DFT results

Al3As2Sb (I-4m2) | DFT (LDA) | K0: 68 GPa
delafossite copper gallium oxide (R-3m), P = 20 GPa | PET-OMAD-S (machine-learned potential) | K0: 250 GPa [measured: CuGaO2 (delafossite, R-3m) at ambient pressure: bulk modulus 202 GPa (powder)]
α-MoB2 (P6/mmm), on the lattice of NbB2 | PET-MAD-S 1.6 (machine-learned potential) | K0: 161 GPa [measured: MoB2 (P6/mmm): bulk modulus 317 GPa (powder, synchrotron XRD in a diamond anvil cell to 32.1 GPa)]
cubic ordered Ba0.5Sr0.5 (Pm-3m) | DFT-PBEsol | K0: 11 GPa
tetragonal CNTaTi (P4/mmm) | DFT (r2SCAN) | K0: 316 GPa
rhombohedral zinc germanium nitride (ZnGeN2) (R-3m) | DFT-PBEsol | K0: 216 GPa
Nb4CN2 (I4/mmm) | PET-MAD-S 1.6 (machine-learned potential) | K0: 234 GPa
indium phosphide (InP), -2% equibiaxial strain in (110) | DFT-PBEsol | K0: 74 GPa [measured: unstrained InP (F-43m): bulk modulus 71 GPa (from measured elastic constants)]
trigonal AlAsIn2P2 (P3m1) | MACE-MPA-0 (machine-learned potential) | K0: 68 GPa
antifluorite Rb2Se (Fm-3m) | DFT-PBEsol | K0: 16 GPa
trigonal WMoC (tungsten molybdenum carbide) (P3m1) | DFT (r2SCAN) | K0: 310 GPa
trigonal ordered ZnS0.5Se0.5 (P3m1) | DFT-PBEsol | K0: 72 GPa
trigonal BCZr2 (P-3m1) | DFT (r2SCAN) | K0: 193 GPa
spinel lithium molybdate | PET-OMAD-S (machine-learned potential) | K0: 80 GPa
CaF2 (Fm-3m) | DFT-PBEsol | K0: 88 GPa [measured: bulk modulus 82.71 GPa (single crystal)]
elpasolite cesium silver bismuth bromide | DFT-PBEsol | K0: 27 GPa [measured: bulk modulus 27.3 GPa]
Zr2HfC (P63/mmc) | DFT-PBEsol | K0: 130 GPa
tungsten (W) | DFT-PBE | K0: 305 GPa [measured: bulk modulus 312 GPa]
aluminum nitride (AlN), P = 20 GPa | DFT (LDA) | K0: 286 GPa [measured: AlN (wurtzite, P63mc) at ambient pressure: bulk modulus 208 GPa]
cubic MgNiP (magnesium nickel phosphide) (F-43m) | DFT (LDA) | K0: 126 GPa
tetragonal Al2InN2Sb (I-4m2) | DFT-PBEsol | K0: 104 GPa
CdMgS2 (P3m1) | DFT-PBEsol | K0: 60 GPa
tetragonal Li-Cu compound LiCu (P4/mmm) | PET-OMAD-S (machine-learned potential) | K0: 57 GPa
aluminum (Al), P = 2.5 GPa | PET-OMAD-S (machine-learned potential) | K0: 88 GPa [measured: Al (Fm-3m) at ambient pressure: bulk modulus 72.2 GPa (isothermal)]
tetragonal Ga2AlSb3 (gallium aluminum antimonide) (I-4m2) | PET-OMAD-S (machine-learned potential) | K0: 48 GPa
tetragonal Mo-Rh-Al compound Mo2RhAl5 (P4/mmm) | PET-OMat-S (machine-learned potential) | K0: 154 GPa
Cu2InGaO4 (R-3m) | PET-OMat-S+D3(BJ) (machine-learned potential) | K0: 137 GPa
TiNbCAs (P4/mmm) | DFT-PBEsol | K0: 194 GPa
rock-salt BaSe (Fm-3m), -1% biaxial strain in the (001) plane | DFT-PBEsol | K0: 44 GPa [measured: unstrained BaSe (Fm-3m): bulk modulus 41.5 GPa]
hexagonal Nb-Mo-Co compound NbMoCo6 (P-6m2) | MACE-MPA-0 (machine-learned potential) | K0: 233 GPa
ZnO (F-43m), at 1.5 GPa | PET-OMAD-S (machine-learned potential) | K0: 150 GPa [measured: ZnO (hexagonal, P63mc) at ambient pressure: bulk modulus 143 GPa (polycrystal, 293 K)]
rhombohedral magnesium germanium nitride (MgGeN2) (R-3m), +1.5% equibiaxial strain in (0001) | DFT-PBEsol | K0: 176 GPa